Computed values

In the lab, unstrained HfO2 (P21/c) shows a volume of 11.53 Å³/atom (diffraction). According to PBEsol, HfO2 in Pca21 (-1.5% uniaxial strain along [001]) has an average volume per atom of 10.8 Å^3/atom.